First-principles data

Th2SnO2 (thorium tin oxide) in I4/mmm by PBE → calculated energy gap 0.0 eV
NaMnGe2O6 in C2/c by r²SCAN → maximum atomic magnetic moment μ_max 3.28 μ_B, magnetic polarization J 0.40 T, FM stabilisation energy against the most favourable competing order 2 meV per magnetic atom; vs expt.: ordered moment 1.92 μB (for Mn, 3 K, neutron powder diffraction)
LiPbCl3 in Ia-3 by r2SCAN+rVV10 → ρ_calc 4.24 g/cm^3, energy above the convex hull of competing phases 47 meV per atom, cohesive energy 3.41 eV/atom
ThRh2P2 (thorium rhodium phosphide) in P4/nmm by r²SCAN (remark: the magnetic order is undecided) → maximum atomic magnetic moment μ_max 0.42 μ_B, magnetic polarization J 0.06 T, unsigned degree of spin polarisation at E_F 26 %, FM stabilisation energy against the most favourable competing order 1 meV per magnetic atom
Tl2BaGeTe4 in I-42m by r2SCAN+rVV10 → ρ_calc 6.84 g/cm^3, cohesive energy 3.32 eV/atom
AgSbO3 in P-31c by r2SCAN+rVV10 → ρ_calc 6.77 g/cm^3, energy above the convex hull of competing phases 26 meV per atom, cohesive energy 4.07 eV/atom
ScAl3C3 (scandium aluminum carbide) in P63/mmc by PBE → formation enthalpy -0.3 eV/atom
beta-LiAsSe2 by r2SCAN+rVV10 → magnetic moment per atom 0.0 μ_B/atom